Simulation summary

According to r2SCAN, ZnSnSb2 (I-42d) has a lattice parameter a of 6.313 Å, a lattice parameter c of 12.67 Å, a density of 5.623 g/cm^3, an average nearest-neighbour interatomic distance of 2.693 Å and a Sb–neighbour distance averaged over the 4 closest atoms of 2.740 Å. Experiment gives ZnSnSb2 (I-42d) a = 6.273, c = 12.546 Å (chalcopyrite, 298 K) and a density of 5.752 g/cm³ (chalcopyrite, X-ray).

At the PBE+D3(BJ) level, a sheet of TaS2 (two layers, turned 180°, S over Ta) shows a lattice parameter a of 3.306 Å, an average nearest-neighbour interatomic distance of 2.470 Å, a vertical height h between the lowest and highest atoms of 9.177 Å and a distance between the centres of the two layers of 6.034 Å.

According to PBE, SrPd2AsSb (I4mm, tetragonal) has a lattice parameter a of 4.565 Å, a lattice parameter c of 10.73 Å, a density of 7.384 g/cm^3, an average nearest-neighbour interatomic distance of 2.764 Å and a Sb–neighbour distance averaged over the 5 closest atoms of 2.702 Å.

At the PBE level, ordered GaP0.25As0.5Sb0.25 (Amm2, orthorhombic) shows a lattice parameter a of 4.107 Å, a cell length b of 8.229 Å, a lattice parameter c of 11.62 Å, a density of 4.918 g/cm^3, an average nearest-neighbour interatomic distance of 2.464 Å and a Ga–neighbour distance averaged over the 4 closest atoms of 2.518 Å.

According to PBEsol, anatase TiO2 has a lattice parameter a of 3.770 Å, a lattice parameter c of 9.552 Å, a density of 3.908 g/cm^3, an average nearest-neighbour interatomic distance of 1.928 Å and a Ti–neighbour distance averaged over the 6 closest atoms of 1.946 Å. Experiment gives it a = 3.78, c = 9.51 Å (anatase, 300 K) and a density of 3.9 g/cm³ (anatase, specific gravity).

According to r2SCAN, ordered NiSi0.25Ge0.75 (Pm, monoclinic) has a lattice parameter a of 5.287 Å, a cell length b of 3.397 Å, a lattice parameter c of 5.762 Å, a density of 7.715 g/cm^3, an average nearest-neighbour interatomic distance of 2.310 Å and a β (conventional cell) of 90.02 deg.

At the r2SCAN level, ordered PbGe0.5Sn0.5 (P3m1, trigonal) shows a lattice parameter a of 4.607 Å, a lattice parameter c of 7.647 Å, a density of 7.157 g/cm^3, an average nearest-neighbour interatomic distance of 2.755 Å and a Ge–neighbour distance averaged over the 4 closest atoms of 2.766 Å.

At the PBE+D3(BJ) level, a 2D sheet of WS2 (tungsten sulfide) (2L, parallel, top-layer S over bottom-layer W) shows a lattice parameter a of 3.158 Å, an average nearest-neighbour interatomic distance of 2.409 Å, a vertical height h between the lowest and highest atoms of 9.215 Å and a distance between the centres of the two layers of 6.065 Å.

At the r2SCAN level, ordered Hf0.5Ti0.5Si0.5Ge0.5 (Pm, monoclinic) shows a lattice parameter a of 5.171 Å, a cell length b of 3.746 Å, a lattice parameter c of 6.784 Å, a density of 8.266 g/cm^3, an average nearest-neighbour interatomic distance of 2.569 Å and a β (conventional cell) of 90.26 deg.

At the PBE level, Cu (Fm-3m) shows a lattice parameter a of 3.635 Å, a density of 8.791 g/cm^3, an average nearest-neighbour interatomic distance of 2.570 Å and a Cu–neighbour distance averaged over the 12 closest atoms of 2.570 Å. In experiments on it, a = 3.62 Å (fcc) and the density is 8.96 g/cm³ (cubic, 298 K).

According to PBE+D3(BJ), a 2D sheet of MgI2 (magnesium iodide) (2L, parallel, top-layer I over bottom-layer Mg) has a lattice parameter a of 4.124 Å, an average nearest-neighbour interatomic distance of 2.913 Å, a vertical height h between the lowest and highest atoms of 10.23 Å and a distance between the centres of the two layers of 6.872 Å.

At the rev-vdW-DF2 level, a sheet of PtTe shows a lattice parameter a of 3.966 Å, an average nearest-neighbour interatomic distance of 2.633 Å and a vertical height h between the lowest and highest atoms of 4.057 Å.

At the PBEsol level, ordered Sn0.5Si0.5O2 (Pmn2_1, orthorhombic) shows a lattice parameter a of 2.962 Å, a cell length b of 9.103 Å, a lattice parameter c of 4.424 Å, a density of 5.868 g/cm^3, an average nearest-neighbour interatomic distance of 1.859 Å and a Sn–neighbour distance averaged over the 6 closest atoms of 2.037 Å.

According to PBE+D3(BJ), a 2D sheet of ordered In0.5Ga0.5Se0.5Te0.5 (bilayer, parallel stacking, Se above a hollow site) has a lattice parameter a of 4.041 Å, an average nearest-neighbour interatomic distance of 2.639 Å, a vertical height h between the lowest and highest atoms of 13.62 Å and a distance between the centres of the two layers of 8.382 Å.

According to PBE+D3(BJ), a sheet of VTe2 has a lattice parameter a of 3.515 Å, an average nearest-neighbour interatomic distance of 2.682 Å and a vertical height h between the lowest and highest atoms of 3.508 Å.

At the PBE+D3(BJ) level, a 2D sheet of HfSe2 (hafnium selenide) (two monolayers stacked with a 180° twist, selenium over hollow sites) shows a lattice parameter a of 3.632 Å, an average nearest-neighbour interatomic distance of 2.690 Å, a vertical height h between the lowest and highest atoms of 9.661 Å and a distance between the centres of the two layers of 6.286 Å.